Simulation summary

With PBEsol+D3(BJ), we obtain for a neutral Al-on-In antisite in Zr6InAl [Pm-3] (32-atom cell) a density of states within about 0.4 eV of the Fermi energy of 1.073 states/eV per atom.

With HSE06, we obtain for BiSbSi2O7 [C2] a volume of 14 Å³ per atom.

Calculations on the (100) surface of AgCsSe4 [P212121] (8.6-Å-thick slab) with HSE06 yield a theoretical energy gap of 0.9 eV. In the lab, bulk AgCsSe4 (P212121) shows a band gap of 1.63 eV (optical diffuse reflectance).

With PBEsol, we obtain for F substituting for O (site 2 of 4) in CaSbO4 [P-1] (1 in 16) a total spin magnetic moment of the cell of 1 μ_B and a highest spin moment of any atom of 0.169 μ_B.

Calculations on the (110) surface of IrZrScMg [F-43m] (4.7-Å-thick slab) with PBEsol yield a work function φ of 3.8 eV.

With PET-OMAD-S (machine-learned potential), we obtain for Ir2Ti [Cmmm] a formation energy per atom of -0.8 eV atom⁻¹.

Calculations on neutral antisite manganese on the silver sublattice in Al2AgMn [P4/mmm] (32-atom supercell) with PBEsol+DMFT yield a maximum long-time d-shell magnetic moment in the paramagnetic phase of 2.964 μ_B and a maximum instantaneous local moment of a d shell of 3.208 μ_B.

Calculations on Ru2BaGe2 [Fddd] with PBEsol yield a formation energy per atom of -0.5 eV atom⁻¹.

Calculations on a neutral zirconium vacancy (14-fold site) in GaZr3O [Cmcm] (30-atom supercell) with LDA yield a density of states within about 0.4 eV of the Fermi energy of 0.599 states/eV per atom.

Calculations on a film, in (10-10) orientation, of AlK2F6 (thickness t ≈ 10 Å (ordered-cell indices), Rb substitution at the outermost K sites) with TM yield a theoretical energy gap of 0.0 eV.

Calculations on a neutral nickel vacancy in NiCo2Ir [I-4m2] (32-atom cell, μ_i = μ_i(pure element)) with PBEsol yield a defect formation energy of 2.1 eV.

Calculations on a two-dimensional crystal of ZrSnO3 [R-3] (2-layer slab) with GW (G0W0 from r2SCAN) yield a theoretical direct band gap of 5.146 eV.

With r2SCAN+D3(BJ), we obtain for the (100) surface of Y4SiAs2Se [I-4m2] (11.5-Å-thick slab) a work function φ of 3.8 eV.

Calculations on Zr3C2N [P-3m1] with r2SCAN+SOC yield a volume of 13 Å³ per atom.

With HSE06, we obtain for a film, in (10-10) orientation, of Zn2RuSi (thickness t ≈ 10 Å (ordered-cell indices), Fe substitution at the outermost Ru sites) a magnetic moment per atom of 0.2 μB per atom.

With optPBE-vdW, we obtain for the (110) surface of MoTi2Mg [P4/mmm] (11.4-Å-thick slab) an E_surf of 1.8 J m⁻².

With DD-PBE0, we obtain for sodium incorporated on the strontium sublattice (site 1 of 2) in Sr3RaS4 [Cmmm] (1 out of 12) (remark: doubtful: the moment doesn't fit the electron count, so bands are partly filled on this k-mesh) a theoretical widest gap in the density of states around E_F of 3.373 eV, a theoretical highest occupied to lowest unoccupied eigenvalue gap of 0.000 eV, a total spin magnetic moment of the cell of 0.750 μ_B and a highest spin moment of any atom of 0.131 μ_B.

With PBEsol+DMFT, we obtain for Co2MgP2 [Fmmm] a theoretical energy gap of 0.0 eV.

Calculations on arsenic incorporated on the tin sublattice (10-fold site) in Sn4AgPd2 [R-3m] (1 out of 16) with vdW-DF-cx yield a density of states within about 0.4 eV of the Fermi energy of 0.390 states/eV per atom.

With PET-MAD-S 1.6 (machine-learned potential), we obtain for La2GaAlSi4 [Amm2] a formation energy per atom of -0.5 eV atom⁻¹.

Calculations on a film, in (110) orientation, of PbO2 (thickness ~9 Å, Se replacing the outermost O atoms) with PBEsol yield an E_vac − E_CBM of 5.8 eV.

Calculations on AlYN2 [P4/mmm] with HSE06 yield a volume of 12 Å³ per atom.

Calculations on a film, in (100) orientation, of PdLa2Ca (approximately 11 Å thick, indexed in the unit cell of the ordered structure) with HSE06 yield a theoretical energy gap of 0.0 eV.

Calculations on Hf4Co7Ge3Si3 [R3m] with TASK yield a density of states within about 0.4 eV of the Fermi energy of 0.440 states/eV per atom.

Calculations on the (100) surface of Ag2ThBa2Se5 [C2/m] (6.3-Å-thick slab) with r2SCAN+D3(BJ) yield an IP of 3.8 eV.

Calculations on sulfur incorporated on the oxygen sublattice in In3Sc9O2 [P-3m1] (1 out of 4) with HSE06 yield a density of states within about 0.4 eV of the Fermi energy of 0.736 states/eV per atom.

With HSE06, we obtain for the (110) surface of BiZnCu [F-43m] (6.6-Å-thick slab) (remark: doubtful) a work function φ of 4.4 eV.

Calculations on calcium incorporated on the rhodium sublattice in Rh3W [P63/mmc] (1 out of 18) with r2SCAN+SOC yield a density of states within about 0.4 eV of the Fermi energy of 0.689 states/eV per atom.

With HSE06, we obtain for a film, in (100) orientation, of Sn2ZnPdSr (approximately 9 Å thick, indexed in the unit cell of the ordered structure) a theoretical energy gap of 0.0 eV.

Calculations on neutral antisite aluminum on the iron sublattice in AlGaFe [I4mm] (27-atom supercell) with PBEsol yield a highest spin moment of any atom of 0.294 μ_B.

With HSE06, we obtain for a neutral niobium vacancy (site 2 of 3) in Nb3Zr3C2N4 [P4mm] (48-atom cell, μ_i = μ_i(pure element)) (remark: doubtful: it includes the strain energy of another functional's geometry) a defect formation energy of 3.7 eV.

With PBEsol, we obtain for the (100) surface of AlVO3 [P21/m] (9.8-Å-thick slab) (remark: not the ground state) a highest spin moment of any atom of 1.589 μ_B.